First-principles data

DFT (r2SCAN) gives cubic Al6 Cl1 F1 K4 O24 Si6 Tl4 in P23 a bulk modulus of 76 GPa. DFT (r2SCAN) gives monoclinic Cu2 Ir1 O5 in C2/c a bulk modulus of 157 GPa. DFT (r2SCAN) gives rhombohedral Na1 Sb1 Se2 in R-3m a bulk modulus of 40 GPa. r2SCAN+rVV10 predicts that rhombohedral P2 Rb4 Zn1 in R-3m has a bulk modulus of 17 GPa. DFT (r2SCAN) predicts that Rh2O3(II)-type Al2O3 has a bulk modulus of 256 GPa. As measured, Al2O3 (corundum, R-3c) has a bulk modulus of 251 GPa. DFT (r2SCAN) predicts that TaMoCN in Pmm2 has a bulk modulus of 360 GPa. DFT (r2SCAN) predicts that Mo5Ru3Al2 in P4/mmm has a bulk modulus of 250 GPa. DFT (r2SCAN) gives Al2Si5C5N2 in R3m a bulk modulus of 221 GPa. r2SCAN+rVV10 gives rhombohedral In3 Li3 Ni4 Sn1 Ti4 in R3m a bulk modulus of 122 GPa. DFT (r2SCAN) predicts that tetragonal Al1 As4 Ga1 Ge1 Zn1 in I-4 has a bulk modulus of 72 GPa. DFT (r2SCAN) gives trigonal ordered MgCd2GeTe1.5Se2.5 in P3m1 a bulk modulus of 45 GPa. DFT (r2SCAN) predicts that rhombohedral Al1 Be4 Pt1 in R-3m has a bulk modulus of 163 GPa. r2SCAN+U predicts that tetragonal Fe1 K2 O7 V2 in P-421m has a bulk modulus of 39 GPa. DFT (r2SCAN) predicts that hexagonal Ca1 Si1 Zn1 in P63/mmc has a bulk modulus of 60 GPa. DFT (r2SCAN) gives cubic Ba2 Mg1 Nb1 O6 in Fm-3m a bulk modulus of 126 GPa. r2SCAN+U gives hexagonal Ag1 Co2 Li1 O4 in P63/mmc a bulk modulus of 174 GPa. DFT-PBEsol gives rhombohedral B6 Be1 O13 Zn3 in R3m a bulk modulus of 177 GPa. DFT-PBEsol gives trigonal Ga1 H4 La1 Pr4 in P-3m1 a bulk modulus of 40 GPa. r2SCAN+rVV10 predicts that Cs2Tl2PdSn2Te9 in P42/mcm has a bulk modulus of 23 GPa. DFT (r2SCAN) gives trigonal Ac3 La8 Po12 Tl1 in P-3m1 a bulk modulus of 47 GPa. DFT (r2SCAN) predicts that trigonal B6 C6 Na5 in P-31m has a bulk modulus of 131 GPa. DFT (r2SCAN) gives BiGa2O4 in I41/amd a bulk modulus of 94 GPa. r2SCAN+D3 predicts that trigonal As1 Ba1 Na1 S3 in P-3 has a bulk modulus of 32 GPa. r2SCAN+U gives rhombohedral ordered W0.5Mo0.5BO3 in R-3 a bulk modulus of 195 GPa. DFT (r2SCAN) gives monoclinic Al1 Ba3 N3 in P21/c a bulk modulus of 64 GPa. DFT (r2SCAN) predicts that tetragonal Al2 Ga1 Ni2 in I4mm has a bulk modulus of 154 GPa. DFT (r2SCAN) gives cubic Cd1 Lu2 O4 in Fd-3m a bulk modulus of 138 GPa. DFT (r2SCAN) predicts that VO2(B) in C2/m has a bulk modulus of 171 GPa. Experiment gives VO2 (C2/m) a bulk modulus of 129.1 GPa (nanostructure, X-ray diffraction in a diamond anvil cell). DFT (r2SCAN) gives tetragonal As1 Cs1 In2 Sb1 in I4mm a bulk modulus of 20 GPa. DFT (r2SCAN) predicts that monoclinic ordered SiTe0.5S1.5 in C2 has a bulk modulus of 26 GPa. r2SCAN+U gives Ag2TiO3 in P-1 a bulk modulus of 98 GPa. DFT (r2SCAN) predicts that rhombohedral Ge1 O1 in R3 has a bulk modulus of 41 GPa.